Simulation summary

r2SCANh predicts that a neutral vacant Se site (site 9 of 9) in Hf4SnSe9Te (No. 8) (30-atom simulation cell) (remark: doubtful) has a theoretical max. energy gap near E_F of 0.240 eV and a theoretical gap between the highest occupied and lowest unoccupied levels of 0.240 eV.

In experiments on undoped Hf2SSe3 (alloy, P-3m1), the band gap is 1.35 eV (300 K, optical absorption edge). HSE06+D3(BJ) predicts that P substituting for S in Hf2SSe3 (P2/m) (1 in 4) has a theoretical max. energy gap near E_F of 0.534 eV and a theoretical gap between the highest occupied and lowest unoccupied levels of 0.000 eV.

HSE12 gives substitutional Sc on the Y site (site 1 of 2) in hexagonal YGaO3 (No. 185) (substituted fraction x = 1/6) a theoretical max. energy gap near E_F of 5.285 eV and a theoretical gap between the highest occupied and lowest unoccupied levels of 5.285 eV.

Experiment gives undoped LaNbO4 (monoclinic fergusonite, C2/c) a band gap of 4.35 eV (powder, UV-vis diffuse reflectance). HSE06 predicts that substitutional Sc on the La site in fergusonite LaNbO4 (x_Sc = 12.5%) has a theoretical max. energy gap near E_F of 5.267 eV and a theoretical gap between the highest occupied and lowest unoccupied levels of 5.267 eV.

LDA gives a neutral Cd-on-Zn antisite (site 1 of 5) in Cd2Zn5S6Se (R3m) (42-atom cell) a theoretical max. energy gap near E_F of 0.689 eV and a theoretical gap between the highest occupied and lowest unoccupied levels of 0.689 eV.

HSE06 gives Cu2HgSiS2Te2 (C2) a theoretical max. energy gap near E_F of 1.095 eV and a theoretical gap between the highest occupied and lowest unoccupied levels of 1.095 eV.

HSE06 predicts that substitutional Ge on the Ga site (site 2 of 2) in ordered Ga0.5Al0.5Sb (No. 160) (substituted fraction x = 1/8) has a theoretical max. energy gap near E_F of 0.246 eV and a theoretical gap between the highest occupied and lowest unoccupied levels of 0.000 eV.

Measurements on undoped KCl (rock-salt, Fm-3m) find a band gap of 8.5 eV (approximate). HSE06 predicts that substitutional O on the Cl site in rock-salt KCl (x_O = 6.25%) (remark: doubtful: differences from other cells or methods may come from unequal k-meshes, smearings or other settings) has a theoretical max. energy gap near E_F of 3.337 eV and a theoretical gap between the highest occupied and lowest unoccupied levels of 3.337 eV.